Simulation summary

WCu7 [Fm-3m] by HSE06 => cell volume per atom 13 A^3/atom
In2Ga3P4As [Cm], at 6 GPa by SevenNet-0 (machine-learned potential) => cell volume per atom 22 A^3/atom
K2TeBrCl5 [I4mm], +1.2% uniaxial strain along [100] by GW (G0W0@r2SCAN) => computed E_g 4.0 eV
Ta2NbIr3In3 [Amm2] by SCAN (remark: doubtful: it includes the strain energy of another functional's geometry) => ΔE_f -0.3 eV atom⁻¹
CoNi4Pd3 [Cmmm] by r2SCAN+rVV10 => D(E) averaged from about 0.2 eV below to about 0.2 eV above E_F 1.007 states/eV per atom, spin polarization P close to the Fermi level -72.57 %, largest single-site spin moment (m_max) 2.171 Bohr magnetons
monoclinic AgCNS by GW (G0W0@r2SCAN) => computed E_g 3.8 eV [experiment: AgCNS (C2/c): band gap 3.4 eV (powder, nanostructure, diffuse reflectance)]
LiLuNiPb [F-43m] by rev-vdW-DF2 (remark: doubtful: the gap is so narrow that the bands may be inverted) => m_h* (harmonic average over directions) 0.226 mₑ
HfSi3Se8 [C2/m] by SevenNet-l3i5 (machine-learned potential) => VRH shear modulus G 25.18 GPa, E_VRH 63.96 GPa, Poisson's ratio (Voigt–Reuss–Hill average) 0.270, longitudinal wave velocity of the polycrystalline aggregate 3.830 km s⁻¹, v_t (polycrystal) 2.149 km s⁻¹, Debye characteristic temperature from elastic data 251.4 K
alpha-Na2UO4, shear strain of +1.5% between the [010] and [100] directions by HSE06 => computed E_g 3.9 eV
RbVBr3 [P63/mmc], +0.75% uniaxial strain parallel to [1-100] by LDA => largest single-site spin moment (m_max) 3.104 Bohr magnetons [experiment: unstrained RbVBr3 (hexagonal, P63/mmc): ordered moment 1.5 μB (for V, extrapolated to 0 K)]
SnS [P-6m2] by r²SCAN => D(E) averaged from about 0.2 eV below to about 0.2 eV above E_F 0.206 states/eV per atom, Fermi-surface average of v_F 7.151 10⁵ m/s
LaMnPtGe2 [I-4m2], biaxially strained by -3% in the (001) plane by LDA => cell volume per atom 17 A^3/atom
Hf3PtS8 [P-3m1], cell parameters taken from Hf3PtSe8 by r2SCAN+D3(BJ) => nearest-neighbor distance averaged over all atoms 2.532 Å, mean S-site bond distance (CN = 3) 2.532 Å
α-CO, at 2 gigapascals by vdW-DF2 => computed direct band gap 5.480 eV
SiP2O7 [P63/m], (0001) plane strained biaxially by +2%, remaining dimensions unchanged by PBEsol => CBM effective mass 0.54 mₑ
Ta2NbC3 [Cmmm] by PBEsol => cell volume per atom 11 A^3/atom
Sc6Sn2O [P-3m1] by HSE06 (remark: doubtful: it includes the strain energy of another functional's geometry) => ΔE_f -1.1 eV atom⁻¹
As2SO2 [C2], biaxially strained by +4.5% in the (001) plane by HSE06+D3 => CBM effective mass 0.89 mₑ
C14 TaCo2, biaxially strained by +2.4% in the (10-10) plane by EAM (force field) => strain energy 12.81 meV/atom, average in-plane stress (tensile positive) 6.354 GPa
InAlTeSe2 [Cm] by PET-OMat-S+D3(BJ) (machine-learned potential) => cell volume per atom 27 A^3/atom
Hf2ZrSe4Te2 [Cm], at 2 gigapascals by HSE06+D3(BJ) (remark: doubtful) => computed direct band gap 0.558 eV
ordered AlAs0.25Sb0.75 [R3m] by BLYP => CBM effective mass 0.07 mₑ
C8H6CrS4 [P-1] by TASK (remark: doubtful) => CBM effective mass 2.19 mₑ
Ag2Zn3Tl3 [R32] by OFR2 => D(E) averaged from about 0.2 eV below to about 0.2 eV above E_F 0.354 states/eV per atom